Calculated properties

wurtzite GaN in #186; HSE06+D3(BJ); theoretical band gap: 3.24 eV; vs measured: band gap 3.4 eV (bulk)
AlGaNSb in #25; r2SCAN; density of states within about 0.2 eV of the Fermi level: 0.294 states/eV per atom; mean Fermi velocity: 8.008 10⁵ m/s
Mg2LaTaO6 in C2/m; PBE; mean electron effective mass: 0.58 m_e
YLaO$_{3}$ in #156, (10$\bar{1}$0) plane strained biaxially by -1.5%, remaining dimensions unchanged; PBEsol; energy relative to the unstrained cell: 6.367 meV/atom; mean in-plane stress, positive in tension: -4.504 GPa
YFeO3 in P63/mmc, spins alternating (0001) planes; PBEsol; volume: 12.2 Å³/atom; vs measured: YFeO3 (Pnma): volume 11.19 Å³/atom (diffraction)
AlScO$_{3}$ in #146; PET-MAD-S 1.6+D3(BJ) (machine-learned potential); volume: 9.9 Å³/atom; vs measured: AlScO3 (Pnma): volume 9.30 Å³/atom (293 K, diffraction)
NbIr3 in Pm-3m; r2SCAN+rVV10; bulk modulus: 348 GPa
MnB$_{2}$ in #191; BLYP (remark: not the ground state; without LO-TO splitting); highest zone-center phonon frequency: 781 cm-1
Chevrel-phase InMo$_{6}$Se$_{8}$ in #148; GFN1-xTB (tight binding); volume: 19.9 Å³/atom
TaScSr$_{2}$O$_{6}$ in #123; LAK (remark: doubtful); mean electron effective mass: 0.48 m_e
VGeO$_{4}$ in #65, at the lattice parameters of MnGeO$_{4}$; revPBE; density of states within about 0.2 eV of the Fermi level: 0.454 states/eV per atom; spin polarisation near the Fermi level: 98.14 %; largest spin moment on one atom: 0.980 μB
In$_{4}$NPAs$_{2}$ in #8, (001) in-plane biaxial strain of -1%; PET-MAD-S 1.6 (machine-learned potential); energy relative to the unstrained cell: 1.541 meV/atom; mean in-plane stress, positive in tension: -1.052 GPa
CaNaAsO$_{4}$ in #62, (001) plane strained biaxially by +4.5%, remaining dimensions unchanged; PBE; mean in-plane stress, positive in tension: 5.216 GPa
t-HfO$_{2}$; revPBE; volume: 11.5 Å³/atom; vs measured: HfO2 (P21/c): volume 11.53 Å³/atom (diffraction)
NiAs-type CrTe in #194, (0001) in-plane biaxial strain of -1%; BLYP; net magnetic moment: 1.99 μB/atom; vs measured: unstrained CrTe (P63/mmc): saturation moment per atom 1.25 μB
In2PSb in P-4m2; PET-OMAD-S (machine-learned potential); volume: 29.7 Å³/atom
Zr8C3N5 in Cm; r2SCAN+rVV10; formation energy: -1.71 eV/atom
anatase (TiO$_{2}$), under uniaxial strain of +2% in the [110] direction, other dimensions fixed; Buckingham (force field); energy relative to the unstrained cell: 4.251 meV/atom; uniaxial stress, positive in tension: 5.884 GPa
Al$_{2}$Co in #70; PBEsol; volume: 13.6 Å³/atom
Sn$_{2}$ZrBa$_{3}$O$_{9}$ in #123, under uniaxial strain of +1% in the [001] direction, other dimensions fixed; PET-OMat-S+D3(BJ) (machine-learned potential); energy relative to the unstrained cell: 1.212 meV/atom; uniaxial stress, positive in tension: 2.621 GPa
Pb$_{2}$ZnCuO$_{6}$ in #146; PBE+U (remark: doubtful); net magnetic moment: 0.11 μB/atom
WMoAl10 in P312; PBE+rVV10L; theoretical band gap: 0.00 eV
CSi$_{3}$ in #156, -1.2% [0001] uniaxial strain; GFN1-xTB (tight binding); density of states within about 0.2 eV of the Fermi level: 0.036 states/eV per atom; energy relative to the unstrained cell: 1.789 meV/atom; uniaxial stress, positive in tension: -2.979 GPa
ordered GaSe$_{0.5}$S$_{0.5}$ in #156, +3% [1$\bar{1}$00] uniaxial strain; PBE+D3(BJ); volume: 23.5 Å³/atom
MgZnSc4O8 in F-43m, on the lattice of MgZnGa4O8; PBE; hole mass (harmonic mean over directions): 1.112 m_e
ScF3 in R-3c; PBE; static dielectric constant: 8.4
Sc3C2I in P-3m1; r2SCAN; volume: 17.1 Å³/atom
Cd$_{2}$PtLi in #225, at the lattice parameters of LiPtIn$_{2}$; PBEsol; bulk modulus: 85 GPa
TiPt$_{6}$Si$_{2}$ in #174, (0001) in-plane biaxial strain of -3%; r2SCAN; lattice constant a: 6.478 Å; lattice constant c: 3.677 Å; density: 15.84 g/cm³; mean distance to the nearest neighbour: 2.432 Å; shortest distance from Ti to its first shell of neighbours: 2.450 Å; longest distance from Ti to its first shell of neighbours: 2.715 Å
diamond-cubic Ge in #227; HSE06; theoretical smallest direct gap: 0.601 eV
HfZn$_{2}$SiO$_{6}$ in #146; PBE0@PBE; theoretical band gap: 5.80 eV
LuInO3 in Pnma; PBE+D3; formation energy: -2.65 eV/atom